First-principles data

WMo3N2 (space group #44), (100) in-plane biaxial strain of +0.8% | PBE | mean atomic volume 12.4 A^3/atom
tin(II) selenide, two-dimensional structure | GLLB-SC | calculated energy band gap 1.76 eV
Ge2SeTe, sheet, -2% uniaxial strain in its plane, at right angles to a shortest lattice vector | LDA | mh* (harmonic average over directions) 0.158 m_e
thallous chloride (space group #225) | HSE06@PBE | calculated energy band gap 3.25 eV [observed: TlCl (cubic, Pm-3m): band gap = 3.2 eV]
triniobium octachloride, two-dimensional structure | PBE | work function 4.42 eV
rock-salt strontium selenide (space group #225), pressure: 1 GPa | HSE06@PBE | calculated energy band gap 3.11 eV [observed: SrSe (NaCl type, Fm-3m) at ambient pressure: optical gap = 3.73 eV (300 K, absorption edge)]
TiWN2 (space group #187) | rev-vdW-DF2 | ⟨vF⟩ 2.434 10⁵ m/s
rorisite (CaFCl) (space group #129) | PBE | mean atomic volume 17.7 A^3/atom [observed: volume = 17.23 Å³/atom (diffraction)]
PtGeSeTe (space group #123) | PET-OMat-S (machine-learned potential) (remark: without LO-TO splitting) | ω_max(Γ) 150 cm-1
TmCd (space group #221) | PW91 | magnetic moment 0.64 μ_B/atom
wurtzite MgTe (space group P63mc) | PBE0@PBE | calculated energy band gap 3.82 eV [observed: band gap = 3.49 eV (β, wurtzite, direct)]
NaScPd6O8 (space group Pm-3) | SevenNet-l3i5 (machine-learned potential) (remark: without LO-TO splitting) | ω_max(Γ) 491 cm-1